Simulation summary

r2SCAN + SOC run on K3Y3TiSe8 [R-3m, no. 166] finished: r²SCAN energy gap with spin-orbit interaction = 1.00 eV
r2SCAN + SOC run on C14H20Cl2N2Na2O7S2 [C2, no. 5] finished: r²SCAN energy gap with spin-orbit interaction = 3.74 eV
r2SCAN + SOC run on Na4Se3S [P3m1, no. 156] finished: r²SCAN energy gap with spin-orbit interaction = 0.87 eV
r2SCAN + SOC run on Sr2(CN2)Br2 [C2/m, no. 12] finished: r²SCAN energy gap with spin-orbit interaction = 4.56 eV
r2SCAN + SOC run on Tl2Sc2ZrSe6 [C2/m, no. 12] finished: r²SCAN energy gap with spin-orbit interaction = 0.88 eV
r2SCAN + SOC run on K2HfSe3 [Cmcm] finished: r²SCAN energy gap with spin-orbit interaction = 1.70 eV
r2SCAN + SOC run on Na2CdOTe [P4/mmm] finished: r²SCAN energy gap with spin-orbit interaction = 0.05 eV
r2SCAN + SOC run on CaZnSi2N4 [I-4, no. 82] finished: r²SCAN energy gap with spin-orbit interaction = 3.20 eV
r2SCAN + SOC run on Na5SbO5 [C2/c, no. 15] finished: r²SCAN energy gap with spin-orbit interaction = 2.30 eV
r2SCAN + SOC run on Mg3CdTe4 [P-43m, no. 215] finished: r²SCAN energy gap with spin-orbit interaction = 2.20 eV [expt.: Mg3CdTe4 (alloy, F-43m): band gap 2.8 eV (film)]
r2SCAN + SOC run on LiSr2PaS5 [Cmc21, no. 36] finished: r²SCAN energy gap with spin-orbit interaction = 1.33 eV
r2SCAN + SOC run on Rb4SnSiSe6 [P1, no. 1] finished: r²SCAN energy gap with spin-orbit interaction = 2.20 eV
r2SCAN + SOC run on TlBi(CO3)2 [C2/c] finished: r²SCAN energy gap with spin-orbit interaction = 3.43 eV
r2SCAN + SOC run on HI3O8 [P21/c, no. 14] finished: r²SCAN energy gap with spin-orbit interaction = 2.83 eV
r2SCAN + SOC run on Ag5BiSe4 [C2/m] finished: r²SCAN energy gap with spin-orbit interaction = 0.00 eV
r2SCAN + SOC run on K4UO5 [P-1, no. 2] finished: r²SCAN energy gap with spin-orbit interaction = 2.15 eV
r2SCAN + SOC run on PbMgO3 [R3c, no. 161] finished: r²SCAN energy gap with spin-orbit interaction = 1.34 eV
r2SCAN + SOC run on CuAs2 [P21/c, no. 14] finished: r²SCAN energy gap with spin-orbit interaction = 0.63 eV
r2SCAN + SOC run on PBr5 [Pbcm] finished: r²SCAN energy gap with spin-orbit interaction = 2.11 eV
r2SCAN + SOC run on C12H16N2O6S2 [P21/c, no. 14] finished: r²SCAN energy gap with spin-orbit interaction = 3.14 eV
r2SCAN + SOC run on RbMg4As2P [P4/mmm] finished: r²SCAN energy gap with spin-orbit interaction = 1.59 eV
r2SCAN + SOC run on C10H20O3S2 [P-1, no. 2] finished: r²SCAN energy gap with spin-orbit interaction = 4.72 eV
r2SCAN + SOC run on LiPaCSe [R-3m, no. 166] finished: r²SCAN energy gap with spin-orbit interaction = 0.55 eV
r2SCAN + SOC run on In3ThCl7 [Cm, no. 8] finished: r²SCAN energy gap with spin-orbit interaction = 2.91 eV
r2SCAN + SOC run on CaH2P2O7 [C2/c] finished: r²SCAN energy gap with spin-orbit interaction = 6.53 eV
r2SCAN + SOC run on Lu3TaO7 [P-1, no. 2] finished: r²SCAN energy gap with spin-orbit interaction = 3.63 eV
r2SCAN + SOC run on hexagonal YGaO3 [P63cm, no. 185] finished: r²SCAN energy gap with spin-orbit interaction = 3.68 eV
r2SCAN + SOC run on Ba2TiPoO6 [Fm-3m, no. 225] finished: r²SCAN energy gap with spin-orbit interaction = 1.90 eV
r2SCAN + SOC run on Li3(NH)(NH2) [Pm] finished: r²SCAN energy gap with spin-orbit interaction = 2.42 eV
r2SCAN + SOC run on Ag2HgO2 [P43212, no. 96] finished: r²SCAN energy gap with spin-orbit interaction = 0.68 eV
r2SCAN + SOC run on Hg2Cd2ZnSe5 [I-4m2, no. 119] finished: r²SCAN energy gap with spin-orbit interaction = 0.23 eV
r2SCAN + SOC run on K4BaU3O12 [Im-3m, no. 229] finished: r²SCAN energy gap with spin-orbit interaction = 1.68 eV